DFT results

With HSEsol, we obtain for orthorhombic praseodymium scandate a total (electronic + ionic) dielectric constant of 21.8. In experiments on PrScO3 (Pnma), the static permittivity is 29 (film, along b, microwave microscopy).

With r2SCAN+rVV10, we obtain for Bi2ZnB2O7 (bismuth zinc oxyborate) (space group #32) a total (electronic + ionic) dielectric constant of 19.0. In experiments on it, the static permittivity is 36.8 (orthorhombic, single crystal, 298 K, component eps11, constant stress).

With PBE+D3, we obtain for potassium nitrate phase II a total (electronic + ionic) dielectric constant of 4.5. In experiments on KNO3 (Pnma), the static permittivity is 5 (niter).

Calculations on rock-salt sodium chloride (space group #225) with r²SCAN yield a total (electronic + ionic) dielectric constant of 5.5. Experimentally, it has a static permittivity of 5.9 (rocksalt, at 1 kHz).

With PBEsol+U, we obtain for T′-Nd2CuO4 (space group I4/mmm) (remark: on the crystal relaxed again in that, with a U of 7 eV on Cu) a total (electronic + ionic) dielectric constant of 19.1. Experimentally, it has a static permittivity of 19.3 (single crystal, in the basal plane, 300 K, infrared reflectance).

With r²SCAN, we obtain for montebrasite (LiAl(PO4)(OH)) a total (electronic + ionic) dielectric constant of 6.8.

Calculations on rock-salt lithium bromide (space group #225) with PBE+D3 yield a total (electronic + ionic) dielectric constant of 12.1. Experimentally, it has a static permittivity of 13.25.

With revPBE+D3, we obtain for layered perovskite strontium pyroniobate (space group #36) a total (electronic + ionic) dielectric constant of 53.0. As measured, it has a static permittivity of 48 (at 10 kHz).

Calculations on wurtzite AlN (space group P63mc) with HSE06+D3 yield a total (electronic + ionic) dielectric constant of 8.0. When it is measured, the static permittivity is 9 (approximate).

With revPBE, we obtain for NiTa2O6 (nickel tantalate) (space group #136) a total (electronic + ionic) dielectric constant of 36.6. When NiTa2O6 (P42/mnm) is measured, the static permittivity is 25 (ceramic, at microwave frequencies).

Calculations on BaLa2ZnO5 (space group #140) with r2SCANh yield a total (electronic + ionic) dielectric constant of 29.6. In experiments on it, the static permittivity is 20.3 (ceramic, microwave frequency).

Calculations on Cu3CdTi4O12 (space group #204) with GGA-PBEsol yield a total (electronic + ionic) dielectric constant of 181.0.

With revPBE, we obtain for olivine lithium iron phosphate a total (electronic + ionic) dielectric constant of 11.2.

With r2SCAN+D3, we obtain for BaTe4O9 (space group #15) a total (electronic + ionic) dielectric constant of 18.2. Measurements on BaTe4O9 (phase not stated) find a static permittivity of 17.5 (ceramic, microwave frequency (GHz)).

Calculations on spinel ZnGa2O4 (space group Fd-3m) with DFT-LDA yield a total (electronic + ionic) dielectric constant of 10.6. Experiment gives ZnGa2O4 (Fd-3m) a static permittivity of 11.3 (single crystal, capacitance).

With PBE0, we obtain for hambergite (Be2(BO3)(OH)) a total (electronic + ionic) dielectric constant of 4.6.